Computed values

In experiments on BaAlBO3F2 (P63/m), the volume is 12.12 Å³/atom (diffraction). PBEsol predicts that BaAlBO₃F₂ [P6₃/m, no. 176] has an atomic volume of 11.9 Å³/atom. In the lab, Cu2ZnSnS4 (I-4) shows a thermal conductivity of 4.72 W/(m K) (300 K) and a thermal conductivity of 5.1 W/(m K) (single crystal, 295 K, 3-omega method). r2SCAN predicts that kesterite Cu₂ZnSnS₄ has a wavenumber of the lowest-lying optical phonon at the Brillouin zone centre (negative if imaginary) of 77.13 cm⁻¹, a mean phonon thermal conductivity κ_ph at a temperature of 300 K of 9.622 W/mK, a lattice contribution to the thermal conductivity normal to the c axis at room temperature of 9.610 W/mK, a κ_L along the c axis at room temperature of 9.647 W/mK and an average lattice thermal conductivity of the isotopically pure crystal at room temperature of 9.730 W/mK. HSEsol predicts that MnCo₂Pb₃ [Cmmm, no. 65] has a total magnetic moment per atom of 1.26 μB per atom. PBEsol+D3(BJ) predicts that NaAgTe [Cmme, no. 67] (remark: doubtful: it relaxed to a cell whose proportions differ from the given one's by over 8%) has a calculated E_g (direct) of 1.341 eV. HSE12s gives VNi [P2₁/m, no. 11] (uniaxial [010] strain of +1.6%) an electronic density of states near the Fermi level (within about 0.2 eV) of 0.859 states/eV per atom, an average v_F of 3.486 10⁵ m/s, a ΔE vs. the undeformed cell of 2.718 meV atom⁻¹ and a uniaxial stress (tension positive) of 4.345 GPa. PBEsol gives HfVInC [P-3m1] (remark: without LO-TO splitting) a top zone-centre optical mode of 656 cm⁻¹. r2SCAN-L predicts that Nb2Al [I4/mmm] has an electronic density of states near the Fermi level (within about 0.2 eV) of 1.065 states/eV per atom and an average v_F of 2.705 10⁵ m/s. PBEsol gives Cu₂Te₂Se [R3̄m, no. 166] an electronic density of states near the Fermi level (within about 0.2 eV) of 0.501 states/eV per atom. r2SCAN predicts that SrCa₂Bi₂ [P3̄m1, no. 164] has a formation energy from the elements of -1.10 eV atom⁻¹. HSE06 gives La4Ti4SiGeO18 [Cm] an average distance from Si to its 4 nearest neighbors of 1.623 Å and an average distance from Ge to its 4 nearest neighbors of 1.739 Å. vdW-DF3-opt1 gives SnP [Cm, no. 8] an electronic density of states near the Fermi level (within about 0.4 eV) of 0.128 states/eV per atom. PBEsol+DMFT predicts that CaNi4O8 [R-3m] (-1.5% uniaxial strain along [0001]) has a maximum long-time d-shell magnetic moment in the paramagnetic phase of 1.768 μB and a largest instantaneous d-shell magnetic moment of 1.836 μB.